Simulation summary

At the hybrid DFT (HSE06) level, BaSrAg2P2 (P-3m1) shows a calculated bandgap energy of 0.74 eV.
At the HSEsol+SOC level, Nb4Ta3Mo2 (P-3m1) shows a calculated bandgap energy of 0.00 eV.
According to DFT (r2SCAN), Sr2SiO4 (I4/mmm) has a calculated bandgap energy of 4.68 eV.
At the mBJ level, K2SrCd2Te4 (C2/m) (biaxial ε∥ = -0.8%, (010) plane) shows a calculated bandgap energy of 2.22 eV.
According to DFT (PBEsol), ZnSe (R3m) (biaxial ε∥ = +1%, (0001) plane) has a calculated bandgap energy of 1.19 eV. When unstrained ZnSe (F-43m) is measured, the band gap is 2.8 eV (bulk).
According to r2SCAN+D3(BJ), NbW3S3Se5 (P3m1) (+2% biaxial strain in the (0001) plane, other dimensions held) has a calculated bandgap energy of 0.00 eV.
At the SCAN level, Nb6ON5 (I4/mmm) shows a calculated bandgap energy of 0.00 eV.
According to MS-PBEl, C2H4O2SSe (Pc) has a calculated bandgap energy of 3.73 eV.
At the sX-LDA level, Sc2SeTe2 (R-3m) (biaxial ε∥ = +1.6%, (0001) plane) shows a calculated bandgap energy of 0.75 eV.
At the hybrid DFT (HSE06) level, Ba4Hf3O10 (I4/mmm) (-1% uniaxial deformation along [001]) shows a calculated bandgap energy of 5.11 eV.
According to r2SCAN+rVV10, Mo3S4Se2 (Cm) (pressure: 2 GPa) has a calculated bandgap energy of 0.84 eV.
According to DFT (r2SCAN), Zr4HfSiN2 (P-6m2) ((0001) in-plane biaxial strain of +2.4%, no out-of-plane cell relaxation) has a calculated bandgap energy of 0.00 eV.
According to hybrid DFT (HSE06), B4N2PSb (Cm) (biaxial ε∥ = -2%, (100) plane) has a calculated bandgap energy of 0.00 eV.
At the SCAN level, Cd3SnSi2O8 (C2/m) shows a calculated bandgap energy of 1.93 eV.
At the DFT (PBEsol) level, Nb2VN3 (R32) (+2.4% uniaxial strain along [1-100], other dimensions held) shows a calculated bandgap energy of 0.00 eV.
According to HSE03, ZrSe3 (P2_1/m) ((001) in-plane biaxial strain of +3%, no out-of-plane cell relaxation) has a calculated bandgap energy of 1.20 eV. Experiment gives unstrained ZrSe3 (ZrSe3 type, P21/m) an optical gap of 1.2 eV (optical absorption).
At the DFT (PBEsol) level, V5Ge3 (P6_3/mcm) (biaxial ε∥ = +3%, (0001) plane) shows a calculated bandgap energy of 0.00 eV. In experiments on unstrained V5Ge3 (I4/mcm), the band gap is 0 eV (metallic, no gap).
According to DFT (r2SCAN), Fe2Ti3O8 (C2/m) has a calculated bandgap energy of 0.00 eV.
At the rVV10 level, AgSb2F12 (P-1) (biaxial ε∥ = +0.8%, (001) plane) shows a calculated bandgap energy of 0.00 eV.
At the OFR2 level, CuInSn2O6 (R3) shows a calculated bandgap energy of 0.00 eV.
At the DFT (LDA) level, Ti5IrGa2 (I4/mmm) shows a calculated bandgap energy of 0.00 eV.
At the PBEsol+DMFT level, Ti6Si2BC (C2/m) (biaxial ε∥ = +1%, (001) plane) shows a calculated bandgap energy of 0.00 eV.
At the DFT (r2SCAN) level, TiNb3S4Se4 (P3m1) shows a calculated bandgap energy of 0.00 eV.
According to hybrid DFT (HSE06), FeCoSi (Pnma) (biaxial ε∥ = +1.2%, (010) plane) has a calculated bandgap energy of 0.00 eV.
According to N12-SX, Mg3La4Sn (R-3m) has a calculated bandgap energy of 0.00 eV.
At the HSE06@PBE level, TeBr (C2/m) (+3.38% shear, axes [010] and [100]) shows a calculated bandgap energy of 1.39 eV.
At the HSEsol level, Ba5In (P4/mmm) shows a calculated bandgap energy of 0.00 eV.
At the vdW-DF2 level, Zn4P2BrCl (I-4) shows a calculated bandgap energy of 1.67 eV.
According to hybrid DFT (HSE06), FeGe2 (P4/mmm) (antiferromagnetic order between adjacent (001) planes) has a calculated bandgap energy of 0.00 eV. Experimentally, FeGe2 (I4/mcm) has a band gap of 0 eV (metallic, no gap).
At the hybrid DFT (HSE06) level, chalcopyrite CuGaSe2 (biaxial ε∥ = +0.8%, (110) plane) shows a calculated bandgap energy of 1.38 eV. As measured, unstrained CuGaSe2 (I-42d) has a band gap of 1.69 eV (295 K, E0(A) transition).
According to hybrid DFT (HSE06), LaFeIrAsP (C222) has a calculated bandgap energy of 0.00 eV.
According to GW (G0W0 from HSE06), Ag2Al2S3Te (C2) has a calculated bandgap energy of 3.03 eV.